DFT results

Within DFT-r2SCAN, monoclinic ZnCa$_{3}$O$_{4}$ (space group Cm) is found to have an elastic shear modulus of 30 GPa and a Young's modulus of 82 GPa.
Within DFT-r2SCAN, Li4LaGe2 (space group P42/mnm) is found to have a ΔE$_{f}$ of -0.53 eV per atom.
Within DFT-r2SCAN, orthorhombic GaCr$_{5}$ (space group Cmmm) is found to have a mean absorption cross section per unit volume of a small sphere in water at wavelengths from 400 to 700 nm of 9.0 μm² per μm³.
Within phonons alone in r²SCAN, at 300 K, Y3Se2S2 (space group C2/m) is found to have an electron mean free path λ at 300 K (r2SCAN, with any SOC correction) of 8.6 nm and a ρ$_{ph}$(300 K) from r2SCAN with any SOC correction of 38.45 uOhm cm.
Within DFT-HSE06, Cu2Ta4O11 (space group C2/c) is found to have a high-frequency dielectric constant of 5.03, a frequency of the lowest Γ-point optical mode of 41 cm^-1 and a maximum phonon frequency ω$_{max}$ at Γ (with NAC) of 919 cm^-1.
Within DFT-r2SCAN, In3AlO6 (space group R-3) is found to have a mass per unit volume of 6.57 g cm⁻³, a ΔE vs. competing phases of 25 meV per atom and a cohesive energy of 4.96 eV per atom.
Within HSE06+D3, rhombohedral MgCN$_{2}$ (space group R$\bar{3}$m) is found to have a net magnetic moment μ of 0.00 μB/atom.
The (110) surface of Ag2MgGeS4 (space group I-4) was studied in DFT-r2SCAN, where its surface formation energy equals 0.62 J m-2.
orthorhombic GaSr$_{3}$Ge$_{3}$ (space group Imm2) was studied in DFT-r2SCAN, where its energy width of the hyperbolic regime equals 0.44 eV, its metric chroma (C*) equals 8, its CIELAB lightness equals 68, its a* (CIE 1976 L*a*b*) equals -1, its b* equals -8 and its minimum plasma frequency over polarization directions equals 1.35 eV.
The (20$\bar{3}$) surface of monoclinic Tl$_{3}$NaTe$_{2}$ (space group C2/m) was studied in r²SCAN+rVV10 (remark: perhaps lowered by a distortion), where its surface formation energy equals 0.23 J m-2.
Within r²SCAN+rVV10, monoclinic SnCdAg$_{2}$SeS$_{3}$ (space group Cm) is found to have a volume per atom of 24.9 Å3/atom.
Within r²SCAN+U, the (11$\bar{2}$) surface of monoclinic VTi$_{2}$O$_{5}$ (space group C2/c) is found to have a surface formation energy of 1.37 J m-2.
Within r²SCAN+rVV10, tetragonal SmLa$_{2}$Si$_{2}$ (space group P4/mbm) (remark: 4f moments left out; the magnetic order is undecided) is found to have a net magnetic moment μ of 0.15 μB/atom.
MgGeP2 (space group I-42d) was studied in an optimally tuned hybrid (PBE-based, with a spin-orbit correction), where its computed E$_{g}$^dir − E$_{g}$ (optimally tuned hybrid) equals 0.00 eV.
IrF4 (space group Fdd2) was studied in Boltzmann equation in r²SCAN (remark: without scattering by spins), where its κ$_{L}$,max/κ$_{L}$,min at 300 K (r2SCAN, BTE) equals 2.35, its lattice contribution to the thermal conductivity along the least conducting axis at 300 K, calculated by solving the BTE with the r²SCAN functional equals 2.53 W/(m K) and its average lattice thermal conductivity at 300 K (r2SCAN) equals 4.53 W/(m K).
orthorhombic V$_{2}$Ca$_{3}$O$_{7}$ (space group Cmc2$_{1}$) was studied in Meep, on r²SCAN+U with the gap of HSE06, where its WGP ER (λ = 365 nm) equals 1.5 dB and its wire-grid polarizer transmittance at 365 nm equals 92 %.
Within DFT-HSE06, cubic RhSbS (space group P2$_{1}$3) is found to have a computed E$_{g}$^dir of 1.83 eV.
cubic Ti$_{2}$MnO$_{4}$ was studied in DFT-r2SCAN, where its volume per atom equals 11.2 Å3/atom.
The (11-24) surface of BiGaTeO6 (space group P-31c) was studied in DFT-r2SCAN, where its surface formation energy equals 0.91 J m-2.
Within DFT-r2SCAN, orthorhombic Sn$_{2}$PtNiCe$_{2}$ (space group Pmc2$_{1}$) is found to have an elastic shear modulus of 38 GPa and a Young's modulus of 98 GPa.
Within DFT-r2SCAN, half-Heusler ZnLiAs (space group F$\bar{4}$3m) is found to have an elastic shear modulus of 47 GPa and a Young's modulus of 112 GPa.
orthorhombic Sn$_{4}$In$_{4}$Ni (space group Cmmm) was studied in r²SCAN+rVV10, where its net magnetic moment μ equals 0.00 μB/atom.
hexagonal SnRhY (space group P$\bar{6}$2m) was studied in DFT-PBEsol, where its resistivity of a square wire of width 8 nm at 300 K equals 52.6 uOhm cm.
Within DFT-r2SCAN, YTaCo4B4 (space group P4/mmm) is found to have a volume per atom of 10.6 Å3/atom.
Within r²SCAN, from the Fermi surface, B2 GaCo (space group Pm$\bar{3}$m) is found to have a directionally averaged Drude plasma energy of 4.61 eV.
Within DFT-HSE06, Y3GaS6 (space group R3) is found to have a computed E$_{g}$^dir of 2.79 eV. In the lab, Y3GaS6 (Cmc21) shows a band gap of 2.88 eV (powder, optical absorption edge).
Within r²SCAN+rVV10, orthorhombic Ga$_{3}$CuP$_{2}$Se$_{2}$ (space group Fmm2) is found to have a computed band gap E$_{g}$ of 0.68 eV.
Within DFT-r2SCAN, BaTe3O7 (space group P21/c) is found to have a lattice contribution to the thermal conductivity along a at 300 K (Boltzmann transport, r2SCAN functional) of 1.12 W/(m K), a b-axis lattice thermal conductivity at 300 K from the Boltzmann transport equation with r2SCAN of 0.94 W/(m K), a c-axis lattice thermal conductivity at 300 K from the Boltzmann transport equation with r2SCAN of 1.21 W/(m K), a phonon MFP at 50% of cumulative κ$_{L}$ at 300 K from the Boltzmann transport equation with r2SCAN of 10.3 nm, a directionally averaged lattice thermal conductivity κ$_{l}$ at 300 K for a monoisotopic composition (Peierls–Boltzmann equation, r2SCAN) of 1.04 W/(m K) and a proportion of heat-carrying phonon scattering due to four-phonon interactions in an r2SCAN BTE calculation at 300 K of 10.6 %.
orthorhombic AlHf$_{3}$N (space group Cmcm) (treated as non-magnetic) was studied in DFT-r2SCAN, where its ΔE$_{f}$ equals -1.05 eV per atom.
B20 RuGe was studied in Boltzmann equation in r²SCAN, where its r2SCAN BTE coherent share of κ$_{lat}$ at 300 K equals 1.71 %, its κ$_{L}$,max/κ$_{L}$,min at 300 K (r2SCAN, BTE) equals 1.00, its lattice contribution to the thermal conductivity along the least conducting axis at 300 K, calculated by solving the BTE with the r²SCAN functional equals 8.93 W/(m K), its average phonon broadening relative to mode frequency at 300 K from the BTE with the r2SCAN functional equals 0.71 %, its orientation-averaged phonon thermal conductivity at 300 K from r²SCAN Boltzmann transport calculations equals 8.93 W/(m K) and its average lattice thermal conductivity at 300 K for a grain size of 50 nm (r2SCAN) equals 5 W/(m K).
Sr2Mg5Ag5 (space group Pmmm) was studied in r²SCAN with the coupling to phonons, where its Sommerfeld coefficient γ (r2SCAN, SOC-corrected where applicable) equals 17.19 mJ/(mol K²).
Within DFT-r2SCAN, Y4InN3 (space group P63/mmc) is found to have a net magnetic moment μ of 0.00 μB/atom.